Calculated properties

## TiRu2 (Cmmm, orthorhombic)
PET-OMat-S (machine-learned potential) results
formation energy per atom: -0.26 eV per atom

## Mg3Y2Mn (P4/mmm, tetragonal)
rMS-RPBEl results
remark: doubtful: it relaxed to a cell whose proportions differ from the given one's by over 8%
calculated band gap: 0.00 eV

## Sm6IrO12 (R-3)
DFT (PBEsol) results
remark: doubtful
volume: 13.8 Å³/atom

## Y3PdAg2 (P4/mmm, tetragonal)
DFT (r2SCAN) results
calculated band gap: 0.00 eV

## Ta3CN2 (Amm2, orthorhombic)
LAK results
remark: doubtful: it includes the strain energy of another functional's geometry
formation energy per atom: -0.97 eV per atom

## Zr4RhGe (I422, tetragonal)
PET-OMAD-S (machine-learned potential) results
K0: 121 GPa

## ScNi (Pm-3m, cubic)
PET-OMat-S (machine-learned potential) results
formation energy per atom: -0.50 eV per atom
measured: formation enthalpy -89.3 kJ/mol (give or take 0.024, by direct synthesis calorimetry)

## Fe3Al2Pb (P-6m2, hexagonal)
MACE-MPA-0 (machine-learned potential) results
K0: 95 GPa

## La4Ti3O12 (R-3), +2.25% biaxial strain in the (0001) plane, other dimensions held
DFT (r2SCAN) results
static εr: 187.6

## Mo3Rh2Pt (P3m1, trigonal)
SevenNet-l3i5 (machine-learned potential) results
C44: 61.53 GPa
VRH Poisson's ratio: 0.392
longitudinal wave speed cL in a polycrystal: 5.026 km s⁻¹
transverse elastic wave velocity in the polycrystal: 2.120 km s⁻¹
Debye characteristic temperature from elastic data: 287.7 K

## Li2PtH6 (Fm-3m, cubic), (001)-plane biaxial strain: +2.4%
DFT (PBEsol) results
remark: without LO-TO splitting
highest-frequency Γ mode without LO–TO splitting: 2132 cm-1

## ordered LiGaS1.5Se0.5 (C2, monoclinic), sheared by +4.5% between the [001] and [010] axes
DFT (r2SCAN) results
E(ε) − E(0): 3.378 meV atom⁻¹
τ: 1.159 GPa

## InN, (10-10)-plane biaxial strain: -4.5%
PBE0 results
calculated band gap: 1.30 eV
measured: unstrained InN (P63mc): band gap 0.68 eV (300 K, direct)

## gamma′-AlPt3
vdW-DF-cx results
density of states N(E) averaged over approximately EF ± 0.2 eV: 0.672 states/eV per atom
average vF: 3.857 10⁵ m/s

## Hf3MnO (Pm-3m, cubic)
hybrid DFT (HSE06) results
remark: without LO-TO splitting
highest-frequency Γ mode without LO–TO splitting: 504 cm-1

## ZrRuNiIn (F-43m, cubic)
hybrid DFT (HSE06) results
volume: 16.1 Å³/atom

## NiGe (P63/mmc)
BEEF-vdW results
density of states N(E) averaged over approximately EF ± 0.2 eV: 0.531 states/eV per atom
average vF: 6.390 10⁵ m/s

## In3Al3PSb5 (P3m1)
DFT (LDA) results
volume: 29.2 Å³/atom

## Ag3As11 (Cm, monoclinic)
hybrid DFT (HSE06) results
avg. 1NN shell distance (As site): 2.491 Å

## Si5C (P3m1, trigonal)
Tersoff (force field) results
lowest optical phonon frequency at Γ (imaginary shown as negative): 128.2 cm-1

## ordered Ga0.75Al0.25P0.25Sb0.75 (Cm, monoclinic)
DFT (PBEsol) results
remark: without LO-TO splitting
highest-frequency Γ mode without LO–TO splitting: 386 cm-1

## V3MoRu2 (P4/mmm)
DFT (r2SCAN) results
density: 9.141 g/cc
mean NN distance: 2.593 Å
lattice constant a: 3.009 Å
c: 9.049 Å
mean bond length between the Mo site and its 8 nearest neighbours: 2.595 Å

## ordered InSi0.5Ge0.5S3 (Cm, monoclinic)
DFT (LDA) results
electron effective mass m*: 0.38 m_0

## ordered CsAcSe0.5S1.5 (Pm, monoclinic), +1.6% axial strain along [100] at fixed cross-section
DFT (r2SCAN) results
mean NN distance: 3.191 Å
smallest first-neighbour distance of actinium: 3.021 Å
maximum first-shell Ac–neighbour separation r_max: 3.161 Å